{"formula": "Ti4PdAu", "sg": "Cmmm", "xc": "DFT-HSE06", "volume [Å³ per atom]": 16.4}
{"formula": "CsScGeBr₆", "sg": "P312, #149", "xc": "PET-OMAD-S (machine-learned potential)", "volume [Å³ per atom]": 37.8}
{"formula": "Ni4HgSb", "sg": "C2/m", "xc": "DFT-HSE06", "volume [Å³ per atom]": 13.6}
{"formula": "Sn₃Ge₄S₃Se₄", "sg": "R3m, #160", "xc": "DFT-r2SCAN", "remark": "doubtful: it relaxed to a cell whose proportions differ from the given one's by over 8%", "volume [Å³ per atom]": 24.7}
{"formula": "TlInBi2O8", "sg": "C2/m", "xc": "DFT-PBEsol", "volume [Å³ per atom]": 15.9}
{"formula": "In₅AlAs₃Bi₃", "sg": "P3m1, #156", "case": "uniaxially strained by -3% along [112̄0]", "xc": "DFT-PBEsol", "volume [Å³ per atom]": 31.6}
{"formula": "Ni₅AuSn₆", "sg": "R3̄, #148", "xc": "DFT-HSE06", "volume [Å³ per atom]": 17.8}
{"formula": "Mg2CdO3", "sg": "Immm", "xc": "SevenNet-0 (machine-learned potential)", "volume [Å³ per atom]": 11.1}
{"formula": "zircon-type scandium vanadate", "sg": "I4₁/amd, #141", "case": "4 GPa", "measured": "ScVO4 (I41/amd) at ambient pressure: volume 11.72 Å³/atom (diffraction)", "xc": "MACE-MPA-0 (machine-learned potential)", "volume [Å³ per atom]": 11.9}
{"formula": "ZrGeO₄ (zirconium germanate)", "sg": "Cmmm, #65", "measured": "ZrGeO4 (I41/a): volume 10.41 Å³/atom (diffraction)", "xc": "MACE-MPA-0 (machine-learned potential)", "volume [Å³ per atom]": 11.5}
{"formula": "CaAgZn2", "sg": "R3m", "xc": "PET-MAD-S 1.6 (machine-learned potential)", "volume [Å³ per atom]": 21.1}
{"formula": "HfWSe₄", "sg": "C2/m, #12", "xc": "rVV10", "volume [Å³ per atom]": 23.3}